Computed values

MgSO4 [Cmcm] by r2SCAN -> ratio of the lattice thermal conductivity in r2SCAN at 300 K in the best direction to that in the worst 1.8, lattice thermal conductivity in r2SCAN at 300 K in the worst direction 7.13 W/(m K), mean width of the phonons, as a share of their frequency, at 300 K by the Boltzmann equation in r2SCAN 1.5 %, lattice thermal conductivity in its best direction at 300 K by the Boltzmann equation in r2SCAN 12.58 W/(m K), free path beyond which half of the heat is carried at 300 K by the Boltzmann equation in r2SCAN 19.3 nm, mean lattice thermal conductivity with one isotope of each element at 300 K by the Boltzmann equation in r2SCAN 9.35 W/(m K)
HfBH [R-3m, rhombohedral], wavelength: 633, thickness: 10 by PBEsol, from the optical spectrum -> plasma energy of the free electrons 4.63 eV
SmThN2Br [Cmcm, orthorhombic] by r2SCAN -> energy of formation -1.94 eV per atom
Tm2AlGe2 [P4/mbm, tetragonal] by r2SCAN -> density 8.44 g/cm³, energy above competing phases 20 meV/atom, states at Fermi level 0.31 per eV per atom
CaCd4As3 [R-3m, rhombohedral] by r2SCAN -> density 6.07 g/cm³, cohesive energy 2.29 eV/atom, states at Fermi level 0.215 per eV per atom
Tl3In3TeS2 [P31m] by r²SCAN+rVV10 -> energy above competing phases 45 meV/atom
Ca5Sb2O2 [P4/mmm, tetragonal], carriers: both by a calculation of masses (PBEsol's bands fitted to HSE06's, with spin-orbit coupling only for holes) -> electron mass in HSE06, in the lightest direction 0.12 mₑ, electron mass in HSE06, in the heaviest direction 0.59 mₑ, density-of-states mass of the electrons in HSE06 0.32 mₑ, assured density-of-states mass of the electrons in HSE06 0.32 mₑ, complexity factor of the electrons in HSE06 1.3, assured complexity factor of the electrons in HSE06 1.3
NaTaO3 [Imma, orthorhombic] by r²SCAN+rVV10 -> energy of formation -2.93 eV per atom [lab value: NaTaO3 (orthorhombic perovskite, Pnma): formation enthalpy = -1378 kJ/mol, or -2.856 eV/atom (powder, 298 K, oxide melt solution calorimetry with thermochemical cycle)]
CsSrBiO3 [P3, trigonal], temperature: 300 by Boltzmann equation in r²SCAN -> mean lattice thermal conductivity in r2SCAN at 300 K 1.47 W/(m K), lattice thermal conductivity in its worst direction at 300 K by the Boltzmann equation in r2SCAN 0.73 W/(m K), ratio of the best direction's lattice thermal conductivity to the worst's at 300 K by the Boltzmann equation in r2SCAN 2.54, mean width of the phonons, as a share of their frequency, at 300 K by the Boltzmann equation in r2SCAN 4.0 %, share of the lattice thermal conductivity that is tunnelling between modes at 300 K by the Boltzmann equation in r2SCAN 13 %
Cs2ZnSiTe4 [C2, monoclinic] by HSE06 -> computed least direct gap 2.52 eV
RuBe [Cmcm, orthorhombic] by r2SCAN -> energy of formation -0.25 eV per atom
AlSiCN [P3m1, trigonal] by r2SCAN -> volume 10.4 Å³ per atom
PdTi3S6 [P31m, trigonal] by r2SCAN -> density 3.86 g/cm³, energy above competing phases 40 meV/atom, cohesive energy 4.93 eV/atom
NaMo6Se8 [R-3] by r²SCAN, from the optical spectrum -> plasma energy of the free electrons 1.37 eV
K2CuSbCl6 [Fm-3m, cubic] by r²SCAN+rVV10 -> volume 26.3 Å³ per atom
BaIr2BP [I4mm] by r2SCAN -> density 9.99 g/cm³, cohesive energy 5.97 eV/atom, states at Fermi level 0.235 per eV per atom